Crystal, Space group, Theory, Result, measured
ZrTa3C4, No. 221, PBEsol + SOC, plasma energy ħω_p 7.1 eV; rms electron speed at E_F 0.85 ×10⁶ m/s; ħω_ln 25 meV; ħω̄_2 42 meV; Eliashberg function moment 2∫ω α²F(ω) dω 1200 meV²; median phonon energy weighted by α²F(ω)/ω 18 meV, -
TiZnGaAl, No. 47, r2SCAN meta-GGA, plasma energy ħω_p 5.2 eV; rms electron speed at E_F 0.74 ×10⁶ m/s; ħω_ln 26 meV; ħω̄_2 29 meV; Eliashberg function moment 2∫ω α²F(ω) dω 130 meV²; median phonon energy weighted by α²F(ω)/ω 30 meV, -
CaPdIn4, No. 63, r2SCAN meta-GGA, plasma energy ħω_p 5.3 eV; rms electron speed at E_F 0.90 ×10⁶ m/s; spin-summed Fermi-level DOS 0.31 per eV per atom; λ 0.37; transport electron-phonon coupling constant 0.37; phonon energy ħω where cumulative λ_tr(ω) reaches λ_tr/2 9.1 meV, -
half-Heusler ZrNiBi, -, PBEsol + SOC, plasma energy ħω_p 4.0 eV; rms electron speed at E_F 0.43 ×10⁶ m/s; spin-summed Fermi-level DOS 0.65 per eV per atom; λ 0.61; transport electron-phonon coupling constant 0.77; phonon energy ħω where cumulative λ_tr(ω) reaches λ_tr/2 10 meV, -
PtSi, No. 140, r2SCAN meta-GGA, plasma energy ħω_p 3.2 eV; rms electron speed at E_F 0.71 ×10⁶ m/s; spin-summed Fermi-level DOS 0.15 per eV per atom; λ 0.19; transport electron-phonon coupling constant 0.18; phonon energy ħω where cumulative λ_tr(ω) reaches λ_tr/2 12 meV, "PtSi (Pnma): plasma energy = 3.69 eV (film, IR ellipsometry)"
Nb3Al3C, No. 227, r2SCAN meta-GGA, plasma energy ħω_p 2.7 eV; rms electron speed at E_F 0.31 ×10⁶ m/s; spin-summed Fermi-level DOS 0.41 per eV per atom; λ 0.53; transport electron-phonon coupling constant 0.51; phonon energy ħω where cumulative λ_tr(ω) reaches λ_tr/2 20 meV, -
Hf2Zr2C3, No. 12, r2SCAN meta-GGA, plasma energy ħω_p 3.7 eV; rms electron speed at E_F 0.49 ×10⁶ m/s; spin-summed Fermi-level DOS 0.32 per eV per atom; λ 0.33; transport electron-phonon coupling constant 0.36; phonon energy ħω where cumulative λ_tr(ω) reaches λ_tr/2 29 meV, -
SrNiGe2, Cmcm, r2SCAN meta-GGA, plasma energy ħω_p 4.5 eV; rms electron speed at E_F 0.54 ×10⁶ m/s; spin-summed Fermi-level DOS 0.54 per eV per atom; λ 0.47; transport electron-phonon coupling constant 0.51; phonon energy ħω where cumulative λ_tr(ω) reaches λ_tr/2 14 meV, -
BaPdIn6, No. 123, r2SCAN meta-GGA, plasma energy ħω_p 5.1 eV; rms electron speed at E_F 0.93 ×10⁶ m/s; spin-summed Fermi-level DOS 0.31 per eV per atom; λ 0.38; transport electron-phonon coupling constant 0.37; phonon energy ħω where cumulative λ_tr(ω) reaches λ_tr/2 9.1 meV, -
Ti5Ge3N, No. 193, r2SCAN meta-GGA, plasma energy ħω_p 2.5 eV; rms electron speed at E_F 0.26 ×10⁶ m/s; spin-summed Fermi-level DOS 0.50 per eV per atom; λ 0.37; transport electron-phonon coupling constant 0.39; phonon energy ħω where cumulative λ_tr(ω) reaches λ_tr/2 22 meV, -
HfRh3Zn2, No. 164, PBEsol + SOC, plasma energy ħω_p 3.9 eV; rms electron speed at E_F 0.52 ×10⁶ m/s; ħω_ln 15 meV; ħω̄_2 18 meV; Eliashberg function moment 2∫ω α²F(ω) dω 41 meV²; median phonon energy weighted by α²F(ω)/ω 16 meV, -
MgB, No. 166, r2SCAN meta-GGA, "a-axis plasma energy 6.2 eV; ħω_p,c 4.9 eV", -